First-principles data

Sb2Te3, sheet, -0.8% uniaxial strain along a shortest lattice vector
functional: DFT (PBE)
theoretical band-gap energy: 0.69 eV

Al2Ga2P3As [Amm2, No. 38], +1.2% [010] uniaxial strain
functional: HSE06@PBE
theoretical band-gap energy: 2.06 eV

Li2PbHfSe4 [Pmm2], at 3 GPa
functional: GW (G0W0 from PBE)
theoretical band-gap energy: 0.73 eV

SnAl2SrO6 [I-42m, No. 121]
functional: PBE0@PBE
theoretical band-gap energy: 3.13 eV

antiperovskite Rb3AuO [Pm-3m]
functional: SCAN
theoretical band-gap energy: 0.22 eV

Pt4GeSi [C2/m], at 1.5 GPa
functional: DFT (PBEsol)
theoretical band-gap energy: 0.00 eV

Mo2S3Se [P3m1, No. 156]
functional: HSE06@PBE
theoretical band-gap energy: 1.18 eV
experimental value: Mo2S3Se (alloy, P63/mmc): optical gap 1.79 eV (1 layer, photoluminescence)

Al2Au2Th [P4/nmm, No. 129], +0.75% (110) biaxial strain
functional: DFT (PBEsol)
theoretical band-gap energy: 0.00 eV

VNa3O4 [I-42m, No. 121]
functional: HSE06+D3(BJ)
theoretical band-gap energy: 5.58 eV

AlGa2As3 [P6_3mc, No. 186]
functional: r2SCAN+D3(BJ)
theoretical band-gap energy: 1.01 eV

As2S3, sheet, on the lattice of As2Se3
functional: PBE0@PBE
theoretical band-gap energy: 1.91 eV

tetragonal PbTiO3 [P4mm], +3% biaxial strain in the (110) plane
functional: GW (G0W0 from LDA)
theoretical band-gap energy: 3.20 eV